Simulation summary

crystal; symmetry; case; theory; remark; result; observed
InB3N4; Cm; -; DFT (PBEsol); -; average volume per atom 8.6 Å^3/atom; -
Ge2Se3Sr; P-3m1; -; optB88-vdW; -; theoretical smallest direct gap 0.973 eV; -
AsB3PSb; Imm2; -; rSCAN; -; hole effective mass (harmonic mean over directions) 0.229 m_0; -
Ga2N3Sc; Imm2; lattice fixed to that of ScIn2N3; HSE06 hybrid DFT; -; theoretical electronic band gap 2.42 eV; -
MgPb2S4Sn; C2/m; -; PET-OMat-S (machine-learned potential); -; minimum optical phonon frequency ω_min at the Γ point (imaginary modes negative) 47.59 cm⁻¹; -
KIO3 (potassium iodate); Pmn2_1; -; HSE06 hybrid DFT; -; theoretical electronic band gap 3.50 eV; KIO3 (P1): optical gap = 4.02 eV (single crystal, 298 K, optical absorption edge)
TiCu3; P4/mmm; -; r2SCAN meta-GGA; -; "electronic DOS in a window of about ±0.2 eV centered on the Fermi energy 0.707 states/eV per atom; mean carrier speed at the Fermi energy 4.256 10⁵ m/s"; -
Rb4Sb2Zn; R-3m; lattice fixed to that of K4ZnSb2; r2SCAN meta-GGA; -; theoretical smallest direct gap 1.512 eV; -
O2YZr; P4/mmm; -; r2SCAN+D3(BJ); -; average volume per atom 12.7 Å^3/atom; -
MnO3Sr2; Immm; +1% axial strain in the [010] direction; r2SCAN meta-GGA; -; "longest O bond length in the first coordination shell 1.966 Å; ⟨ε⊥⟩ -0.241 %"; -
Bi2P2TiZr3; P3m1; -; r2SCAN meta-GGA; -; average volume per atom 21.2 Å^3/atom; -
O8SiSr6; Fm-3m; -; DFT (PBEsol); -; theoretical electronic band gap 1.57 eV; -
YAgOSe; P4/nmm; -; DFT-LDA; -; theoretical electronic band gap 0.89 eV; -
Ba2CoZnO2Se2; P3m1; -; SevenNet-0 (machine-learned potential); not the ground state; "isotropic shear modulus μ (Hill approximation) 16.57 GPa; VRH-averaged elastic modulus E 44.29 GPa; stiffness matrix element C11 64.23 GPa; stiffness matrix element C12 37.62 GPa; stiffness matrix element C13 33.58 GPa; stiffness matrix element C33 68.12 GPa"; -
CCuNS; P6_3mc; +1% equibiaxial strain in (10-10), other strain components zero; r2SCAN meta-GGA; -; theoretical electronic band gap 2.21 eV; unstrained CCuNS (P63mc): band gap = 3.6 eV
GeSi5; I-4m2; -2.4% strain along [001], no Poisson relaxation; GLLB-SC; -; theoretical electronic band gap 0.57 eV; -